Calculations on ThCo5 (P6/mmm) (no spin) with r²SCAN yield a theoretical density of 10.97 g/cm3, a cohesion energy of 4.73 eV per atom and an electronic DOS g(EF) of 1.838 per eV per atom. Calculations on Ti7Nb2N9 (Fm-3m) (element: N) with r²SCAN, with a core hole yield a site-averaged nitrogen 1s XPS binding energy calculated with a core hole of 397.30 eV and a maximum N 1s BE difference between sites of 0.58 eV. With r²SCAN, we obtain for the Zn3BeSe4(1 0 0) surface (P-43m) a surface energy γ of 0.66 J/m^2. With r²SCAN, we obtain for K3Sr2Ca2Bi3F20 (Amm2) a modulus of rigidity of 30 GPa and an elastic modulus of 80 GPa. With r²SCAN+rVV10, we obtain for Rb5SnO3 (C2/m) a theoretical density of 3.56 g/cm3, a formation energy with respect to competing phases of 16 meV per atom, a cohesion energy of 3.09 eV per atom and an electronic DOS g(EF) of 0.12 per eV per atom. Calculations on Fe14Pd44BeSi (Pm) with r²SCAN yield a ΔEf of -0.18 eV per atom. With HSE06, we obtain for Cs2K2MgIn2As4 (C2/m) a calculated bandgap energy of 1.70 eV. Calculations on the SrCu2ZnSe3(1 1 1) surface (Pnma) with r²SCAN yield an E_vac − E_VBM of 4.36 eV. Calculations on Mo3Ir3Ga (P6_3/m) with r²SCAN+rVV10 yield a ΔEf of -0.21 eV per atom. With r²SCAN+rVV10, we obtain for Ca3GeSe2S2 (Cm) a net magnetic moment μ of 0.00 μB/atom. Calculations on CsNi2SiAsO7 (R-3) with r²SCAN+U+rVV10 yield a volume per atom of 13.3 Å3/atom. With r²SCAN, we obtain for a neutral O-site vacancy (VO) in ScInO3 (Ibca) a net moment change per monovacancy (ΔM_vac) of 0.00 Bohr magnetons. Calculations on the K4Na4Tl3InAl4F24(1 1 0) surface (P-42m) with band alignment in G0W0 (on r²SCAN's bands) (remark: about 1.3 eV less on a face of like energy) yield a G0W0 ionization potential of the most stable surface of 8.06 eV and a G0W0 electron affinity of the most stable surface of 0.24 eV. Calculations on Zn9O8(OH)F (P1) with HSE06+D3 yield a volume per atom of 11.3 Å3/atom. Calculations on Pd5SnTe2 (I4/mmm) with r²SCAN yield a net magnetic moment μ of 0.00 μB/atom. Experiment gives WO3 (P21/c) a bulk modulus of 27 GPa. With r²SCAN+U, we obtain for WO3 (tungsten trioxide) (Pmn2_1) a bulk modulus B of 133 GPa. Calculations on LiCu4Sn (F-43m) with r²SCAN yield a volume per atom of 13.8 Å3/atom. With r²SCAN, we obtain for Mg2TaIr2 (I4/mmm) a net magnetic moment μ of 0.00 μB/atom. Calculations on Li2Al2W3TeO16 (P1) with r²SCAN yield a modulus of rigidity of 82 GPa and an elastic modulus of 208 GPa. With r²SCAN, we obtain for Sc5Zr2Ta3Os10 (C2/m) a net magnetic moment μ of 0.00 μB/atom. With r²SCAN, we obtain for the Sc3GeSe2(0 1 0) surface (Immm) a surface energy γ of 0.67 J/m^2. With r²SCAN, we obtain for Mg3HgB6O13 (Cmc21) a theoretical density of 4.19 g/cm3, a formation energy with respect to competing phases of 24 meV per atom and a cohesion energy of 6.00 eV per atom. With r²SCAN, we obtain for W5As (P4/nmm) a volume per atom of 16.7 Å3/atom. With HSE06, we obtain for X1-Tb2SiO5 (remark: 4f levels left out) a calculated minimum direct band gap of 6.63 eV. Calculations on AuTaO4 (Cmmm) with HSE06 yield a calculated minimum direct band gap of 2.98 eV. Calculations on W6Al4Ge3Si4 (I4/mmm) with r²SCAN yield a modulus of rigidity of 123 GPa and an elastic modulus of 305 GPa. With r²SCANh, we obtain for Cu2HgSnSe3S (Cm) a net magnetic moment μ of 0.00 μB/atom. Calculations on TiMoC2 (I4_1/amd) with r²SCAN yield a bulk modulus B of 313 GPa. With r²SCAN+rVV10, we obtain for RbLiSn2 (P-1) a bulk modulus B of 16 GPa. Experimentally, CaWO4 (scheelite, I41/a) has a bulk modulus of 74 GPa (powder, ADXRD in diamond-anvil cell). Calculations on CaWO4 (calcium tungstate) (Pbcn) with r²SCAN yield a bulk modulus B of 81 GPa. Calculations on interstitial H in MgZn3Te4 (P-43m) with the study of a defect (r²SCAN, against HSE06's band edges) yield a mid-gap defect formation energy in the most favourable chemical-potential limit of 2.11 eV. Calculations on H at an interstitial site (H_i) in Sc4SbAs3 (Pm-3m) with r²SCAN+rVV10 (remark: in a cell of 8 atoms) yield an E_bind (single H interstitial) of -1.09 eV and a ΔV_rel(H_i) of 2.1 Å3.